Simulation summary

Formula  Symmetry  System  Theory  Remark  Calculated band gap [eV]  measured
layered perovskite TiSr₂O₄  -  +3% [100]/[001] shear strain  HISS  -  4.25  unstrained TiSr2O4 (Ruddlesden-Popper n=1 layered perovskite, tetragonal, I4/mmm): band gap = 3.33 eV (powder, UV-Vis diffuse reflectance)
Ir₃Mg₂Sb  P-3m1  -  HISS+SOC  -  0.00  -
half-Heusler NiZrGe  -  +3% biaxial strain parallel to (001), zero out-of-plane strain  r²SCAN  -  0.60  -
hexagonal MoP  -  under biaxial strain of +3% in the (11-20) plane  HSE03  -  0.00  unstrained MoP (P-6m2): band gap = 0 eV (a metal, no gap)
Ba₂SeS₅  C2  -  HSE  -  1.88  -
orthorhombic SiS₂  -  -  PBEsol+D3(BJ)  doubtful: it relaxed to a cell whose proportions differ from the given one's by over 8%  2.42  -
Al₅GaN₆  P3m1  uniaxial strain ε = -2% along [0001]  r²SCAN  -  3.51  -
Al₂CO  R-3m  -  HSE  -  1.76  -
CsAlMo2O8  P-3m1  -  HSE  -  5.59  -
YLaAg₂Se₄  P2/m  -  r²SCAN0  -  3.48  -
SiSe₂  I-42d  -  LC-ωPBE  -  8.16  SiSe2 (phase not stated): band gap = 2.4 eV
W₃VCN₃  P-6m2  -  HSE12  -  0.00  -